## rhombohedral SrSn3Se4 (R3m)
r²SCAN+rVV10 results
crystallographic density Dx: 5.53 g/cm³
decomposition energy (negative if stable): 31 meV atom⁻¹
cohesive energy per atom: 3.80 eV/atom

## La6TaO12 (P-1)
PBE0 results
calculated minimum direct energy gap: 2.99 eV
crystallographic density Dx: 6.60 g/cm³
decomposition energy (negative if stable): 52 meV atom⁻¹

## β-cadmium diphosphide, C atom occupying a P lattice site
r²SCAN, against HSE06's band edges results
depth of the donor charge transition level from the CBM: 1.69 eV
acceptor ionization energy: 0.61 eV
depth ΔE of the deepest defect level from the closer of Ec and Ev: 0.61 eV

## tetragonal Ca2Bi (I4/mmm)
r2SCAN results
volume per atom: 33.1 Å³/atom
experimental value: volume = 30.71 Å³/atom (diffraction)

## monoclinic Hg2Mo2O7 (P2/c)
HSE06 results
calculated Eg: 3.17 eV

## tetragonal TbSbTe (P4/nmm)
HSE06 results
remark: 4f levels left out
calculated Eg: 0.00 eV

## monoclinic PdSiSe3 (C2/m), Cu interstitial
r²SCAN+rVV10, against HSE06's band edges results
depth of the donor charge transition level from the CBM: 0.15 eV
depth ΔE of the deepest defect level from the closer of Ec and Ev: 0.15 eV

## triclinic BaDyFe4O7 (P1)
r²SCAN+U results
crystallographic density Dx: 5.85 g/cm³
decomposition energy (negative if stable): 50 meV atom⁻¹

## orthorhombic In11RhMo12O48 (Cmmm)
r²SCAN+U results
enthalpy of formation: -1.93 eV/atom

## cubic Gd2Mo2O7 (Fd-3m)
r²SCANh results
calculated minimum direct energy gap: 0.88 eV
crystallographic density Dx: 7.43 g/cm³
decomposition energy (negative if stable): 14 meV atom⁻¹

## rhombohedral Li2Ba2Zn15 (R-3m)
r²SCAN+rVV10 results
volume per atom: 17.3 Å³/atom

## Y4TaN5 (I4), neutral N vacancy
r2SCAN results
change in net spin moment caused by a single vacancy: 0.00 μB